Simulation summary

## monoclinic Y₂ZrN₃ [C2/m, #12]
r2SCAN+SOC results
mean atomic volume: 13.6 Å^3/atom

## hcp iron, ε_biax = +0.75% in the (112̄0) plane
LDA results
mean atomic volume: 9.6 Å^3/atom
expt.: unstrained Fe (Im-3m): volume = 11.84 Å³/atom (diffraction)

## chalcopyrite ZnSnN2 [I-42d], +0.5% biaxial strain in the (001) plane
PBEsol results
mean atomic volume: 13.4 Å^3/atom

## monoclinic Mg₆NbV₂Pb₃ [C2/m, #12]
HSE06 results
mean atomic volume: 20.7 Å^3/atom

## half-Heusler NbRuSb [F-43m], -2.4% biaxial strain in the (001) plane
PBEsol results
mean atomic volume: 18.7 Å^3/atom

## orthorhombic YPtNi [Imma, #74]
PBEsol results
mean atomic volume: 16.5 Å^3/atom

## tetragonal Y₂IrSi₂ [P4/mbm, #127]
AM05 results
mean atomic volume: 18.4 Å^3/atom

## cubic TiPtZnIn [F4̄3m, #216]
r2SCAN results
mean atomic volume: 16.5 Å^3/atom

## rhombohedral ordered AlSb₀.₇₅As₀.₂₅ [R3̄m, #166], under 3 GPa
AM05 results
mean atomic volume: 20.9 Å^3/atom

## LaNiGe2 [R-3m]
HSE12s results
mean atomic volume: 19.4 Å^3/atom

## PbSnSTe [P2/m]
r2SCAN results
mean atomic volume: 29.4 Å^3/atom

## cubic CaSrSi [F4̄3m, #216]
PBEsol results
mean atomic volume: 32.8 Å^3/atom
expt.: CaSrSi (Pnma): volume = 30.63 Å³/atom (diffraction)

## monoclinic BiInSb₂S₆ [Cm, #8]
PBEsol+D3(BJ) results
mean atomic volume: 22.5 Å^3/atom

## trigonal Co₃PtNi₂ [P3m1, #156]
r2SCAN results
mean atomic volume: 11.7 Å^3/atom

## tetragonal BaSr₂Mg [P4/mmm, #123]
PBEsol results
mean atomic volume: 45.6 Å^3/atom

## monoclinic Sc₄AsP₂Bi [P2/m, #10]
r2SCAN results
mean atomic volume: 21.1 Å^3/atom

## tetragonal ordered Mg₀.₅Cd₀.₅Te [P4̄m2, #115], ε_biax = +3% in the (001) plane
PBEsol results
mean atomic volume: 34.3 Å^3/atom

## rhombohedral ordered ScTe₀.₅Se₀.₅ [R3m, #160]
SCAN results
mean atomic volume: 22.6 Å^3/atom

## tetragonal dimanganese boride [I4/mcm, #140]
HSE06 results
mean atomic volume: 8.3 Å^3/atom
expt.: volume = 9.29 Å³/atom (diffraction)

## monoclinic YScInGaN₄ [Pm, #6]
PBEsol results
mean atomic volume: 14.7 Å^3/atom

## MoW5 [C2/m]
PBEsol results
mean atomic volume: 15.6 Å^3/atom

## rhombohedral ordered Cd₀.₈Hg₀.₂Se [R3m, #160], under 2 GPa
MACE-MPA-0+D3(BJ) (machine-learned potential) results
mean atomic volume: 27.9 Å^3/atom

## orthorhombic Ba₂S₃ [Cmc2₁, #36]
PBEsol results
mean atomic volume: 28.2 Å^3/atom

## trigonal BaSbAsO₆ [P312, #149]
TPSS results
mean atomic volume: 15.0 Å^3/atom